Simulation summary

formula & space group & case & theory & remark & highest zone-center phonon [cm⁻¹] & measured \\
\hline
delafossite copper gallium oxide & R3̄m & +1.6% axial strain in the [0001] direction & LDA & without LO-TO splitting & 707 & unstrained CuGaO2 (rhombohedral delafossite, R-3m): highest zone-centre phonon 729 cm⁻¹ (Raman spectroscopy) \\
trigonal ZnIr₂Sn₂ & P3̄m1 & with the lattice vectors of MgIr₂Sn₂ & PBEsol & without LO-TO splitting & 198 & - \\